Simulation summary

At the PBE+rVV10L level, hexagonal NbGe₂ in #180 shows a DOS within ~0.2 eV of E_F of 0.449 states/eV per atom. According to PBE, a (110)-oriented CsCl-type WTa surface (9.2 Å thick film) has a DOS within ~0.2 eV of E_F of 0.849 states/eV per atom. According to rev-vdW-DF2, a 2D sheet of O1-CoO₂ in #164 (4 ML) has a DOS within ~0.2 eV of E_F of 0.874 states/eV per atom, a spin polarization around the Fermi energy of -48.92 % and a largest local magnetic moment (spin contribution) of 0.640 Bohr magnetons. At the PBE level, a (112̄0)-oriented rhombohedral Si₂CGe surface in #160 (5.2 Å thick film) shows a DOS within ~0.2 eV of E_F of 0.314 states/eV per atom. According to PBE+D3(BJ), a sheet of InPN2 in P3m1 (2 layers) has a DOS within ~0.2 eV of E_F of 0.213 states/eV per atom. At the PBE level, a 2D sheet of trigonal HfSTe in #156 (layer count 1) shows a DOS within ~0.2 eV of E_F of 0.156 states/eV per atom. According to PBE, rock-salt TiN has a DOS within ~0.2 eV of E_F of 0.407 states/eV per atom and an average band velocity magnitude at E_F of 7.253 10⁵ m/s. According to PBE, face-centered cubic Pd has a DOS within ~0.2 eV of E_F of 2.127 states/eV per atom and an average band velocity magnitude at E_F of 2.866 10⁵ m/s. At the r2SCAN level, a (100)-oriented orthorhombic WHf surface in #65 (8.3 Å thick film) shows a DOS within ~0.2 eV of E_F of 1.124 states/eV per atom. At the PBEsol level, a (100)-oriented orthorhombic CoP surface in #62 (7.5 Å thick film) shows a DOS within ~0.2 eV of E_F of 0.645 states/eV per atom. According to PBE+D3(BJ), a 2D sheet of monoclinic Ta₂PdS₅Se in #8 (2 ML) (remark: doubtful: the k-mesh, or the interpolation on it, may be too coarse) has a DOS within ~0.2 eV of E_F of 0.147 states/eV per atom. According to PBEsol, FeMo2 in P-3m1 has a DOS within ~0.2 eV of E_F of 0.722 states/eV per atom, an average band velocity magnitude at E_F of 4.767 10⁵ m/s, a spin polarization around the Fermi energy of 17.90 % and a largest local magnetic moment (spin contribution) of 2.306 Bohr magnetons. At the r2SCAN+rVV10 level, monoclinic CoNiB₂ in #11 shows a DOS within ~0.2 eV of E_F of 0.438 states/eV per atom. At the PBE level, a (010)-oriented orthorhombic NbTiSi₂ surface in #71 (6.8 Å thick film) shows a DOS within ~0.2 eV of E_F of 0.778 states/eV per atom. According to PBE, MnP-type PtGe in Pnma has a DOS within ~0.2 eV of E_F of 0.270 states/eV per atom. At the PBEsol level, a (111)-oriented Cu3Au-type Cu₃Pt surface (6.5 Å thick film) (remark: doubtful) shows a DOS within ~0.2 eV of E_F of 0.358 states/eV per atom. At the LDA level, a (110)-oriented bcc Mo surface (19.9 Å thick film) shows a DOS within ~0.2 eV of E_F of 0.728 states/eV per atom. At the PBEsol level, a (100) film of NbMo (about 8 Å thick, with Re for the outermost Mo) (remark: doubtful) shows a DOS within ~0.2 eV of E_F of 0.968 states/eV per atom. At the r2SCAN level, a (001)-cut slab of GaPt (approximately 8 Å thick) shows a DOS within ~0.2 eV of E_F of 0.274 states/eV per atom. At the PBEsol level, a (100)-oriented tetragonal InNi₂La₂ surface in #127 (3.8 Å thick film) shows a DOS within ~0.2 eV of E_F of 0.768 states/eV per atom. According to PBE, 4H-Ag has a DOS within ~0.2 eV of E_F of 0.283 states/eV per atom and an average band velocity magnitude at E_F of 13.41 10⁵ m/s. At the PBE level, the (110) surface of W in Im-3m (6.7 Å film) shows a DOS within ~0.2 eV of E_F of 0.871 states/eV per atom. At the LDA level, B2 AlFe shows a DOS within ~0.2 eV of E_F of 1.122 states/eV per atom, an average band velocity magnitude at E_F of 2.980 10⁵ m/s, a spin polarization around the Fermi energy of -77.38 % and a largest local magnetic moment (spin contribution) of 0.809 Bohr magnetons. In the lab, AlFe (Pm-3m) shows an ordered moment of 0 μB (for Fe). At the LDA level, a (100)-oriented tetragonal Ru₂ThGe₂ surface in #139 (8.5 Å thick film) shows a DOS within ~0.2 eV of E_F of 0.711 states/eV per atom.